Q: What does PET-MAD-S 1.6 (machine-learned potential) give for rock salt lead selenide (biaxially strained by -1.6% in the (001) plane)?
A: The average volume per atom is 28.8 Å³ per atom.
Measurements on unstrained PbSe (Fm-3m) find a volume of 28.67 Å³/atom (298 K, diffraction).